We ran r2SCAN on trigonal SSc2Se3Tl2 [P3m1, #156] (remark: without LO-TO splitting) and found that its highest optical phonon frequency at Γ is 316 1/cm.
We ran r2SCAN+D3(BJ)-ATM on cubic Sr2ScNbO6 (strontium scandium niobium oxide) [Fm-3m, #225] (remark: without LO-TO splitting) and found that its highest optical phonon frequency at Γ is 868 1/cm.
We ran PET-OMat-S (machine-learned potential) on tetragonal Cu-Ga compound Cu8Ga [I4/mmm, #139] (remark: without LO-TO splitting) and found that its highest optical phonon frequency at Γ is 212 1/cm.
When unstrained AgInTe2 (I-42d) is measured, the highest zone-centre phonon is 168 cm⁻¹ (far-infrared reflectivity). When tetragonal AgInTe2 (silver indium telluride) [I-42d, #122] (-0.8% biaxial strain in the (100) plane) is calculated with PBEsol (remark: without LO-TO splitting), the highest optical phonon frequency at Γ is 166 1/cm.
We ran r2SCAN on tetragonal Cu-Ni-Pt compound Cu2NiPt [P4/mmm, #123] (on the lattice of Cu2NiCo) (remark: without LO-TO splitting) and found that its highest optical phonon frequency at Γ is 298 1/cm.
We ran LDA on PtGe2 [Fm-3m] (remark: without LO-TO splitting) and found that its highest optical phonon frequency at Γ is 175 1/cm.
We ran r2SCAN on monoclinic CsNaZnS2 (cesium sodium zinc sulfide) [C2/c, #15] (remark: without LO-TO splitting) and found that its highest optical phonon frequency at Γ is 319 1/cm.
When monoclinic C3NbSi3Sn [Pm, #6] is calculated with r2SCAN (remark: without LO-TO splitting), the highest optical phonon frequency at Γ is 835 1/cm.